First-principles data

Crystal  Space group  experiment  Functional  Volume [Å3/atom]
hafnium triselenide  P2₁/m  -  HSE06+D3  22
MnIrSi₃  Pbcn  -  PBEsol  13
CaBiScTiO₆  R3  -  r2SCAN  13
CdGa₃SnP₅  P1  -  r2SCAN+rVV10  22
Mg₆Pd₃Sn  P4/mmm  -  r2SCAN  18
Ho₅In₃Al  P6₃/mcm  -  PBEsol  25
KV₄O₈  I4/m  volume = 11.13 Å³/atom (diffraction)  r2SCAN  11
ZnGa₂SnP₄  I4̄2m  -  HSE06+D3  21